DFT results

compound & symmetry & functional & remark & result & measured \\
\hline
LuMn6AlGe5 & P-6m2 & r2SCAN meta-GGA & - & modulus of elasticity in shear 80 GPa; E-modulus 185 GPa & - \\
Zn2NI & Pnma & r2SCAN meta-GGA & - & volume per atom 20 Å^3/atom & - \\
orthorhombic Gd$_3$GaO$_6$ & No. 36 & r2SCAN meta-GGA & - & volume per atom 14 Å^3/atom & volume 13.89 Å³/atom (diffraction) \\
Cu2Ga2Te3Se & C2 & HSE06 hybrid DFT & - & calculated direct band gap 1.30 eV; density 5.77 g/cm^3; energy relative to the most stable decomposition products 12 meV atom⁻¹ & - \\
tetragonal BiCrO$_4$ & No. 141 & r2SCAN meta-GGA & with spin-orbit coupling & energy relative to the most stable decomposition products 72 meV atom⁻¹ & - \\
monoclinic SrP$_3$ & No. 12 & perturbation theory (r2SCAN) & - & high-frequency dielectric constant used as input to AMSET 9.6 & - \\
orthorhombic In$_4$Sb$_3$P & No. 25 & HSE06 hybrid DFT & without spin-orbit coupling & calculated energy gap 0.2 eV & - \\
monoclinic HfSi$_2$O$_6$ & No. 15 & HSE06 hybrid DFT & - & calculated direct band gap 6.45 eV & - \\
BaSr3Mn4O12 & P-6m2 & Boltzmann equation in r2SCAN+U & - & proportion of κ$_{lat}$ due to intermode phonon tunnelling at room temperature (Boltzmann transport, r²SCAN+U) 17.84 %; mean fractional linewidth ⟨Γ/ω⟩ at room temperature from the r2SCAN+U phonon Boltzmann equation 2.43 % & - \\
orthorhombic YNiGe$_2$ & No. 63 & r2SCAN meta-GGA & - & total magnetic moment per atom 0.0 μ_B/atom & - \\
monoclinic Cu$_2$TiSe$_3$ & No. 12 & r2SCAN+rVV10 & - & compression modulus 61 GPa & - \\
tetragonal TiV$_3$ & No. 129 & Meep, on r2SCAN & - & wire-grid polarizer extinction ratio at 248 nm 25.6 dB; wire grid polarizer transmission (248 nm) 64 % & - \\
monoclinic La$_2$RhAu & No. 11 & r2SCAN meta-GGA & - & heat of formation -0.9 eV atom⁻¹ & - \\
tetragonal SrLa$_2$Se$_4$ & No. 122 & r2SCAN+rVV10 & - & total magnetic moment per atom 0.0 μ_B/atom & - \\
tetragonal RaAg$_2$GeS$_4$ (110) & No. 121 & r2SCAN+rVV10 & - & specific surface energy 0.7 J/m2 & - \\
wurtzite ZnO & P63mc & r2SCANh & - & heat of formation -1.7 eV atom⁻¹ & formation enthalpy -350.5 kJ/mol, or -1.816 eV/atom (wurtzite, 298.15 K) \\